## Ba2PtNi3 (R-3m), under uniaxial strain of +2% in the [0001] direction
hybrid DFT (HSE06) results
volume: 18.8 Å^3/atom

## La12Zn3Al (P4/mmm)
PET-MAD-S 1.6 (machine-learned potential) results
volume: 29.7 Å^3/atom

## Sr3V2O8 (R-3m), -1% (10-10) biaxial strain
MACE-MPA-0 (machine-learned potential) results
volume: 14.6 Å^3/atom
expt.: unstrained Sr3V2O8 (R-3m): volume = 14.10 Å³/atom (diffraction)

## Sn3ZrO (Pm-3m)
rMS-RPBEl results
volume: 20.4 Å^3/atom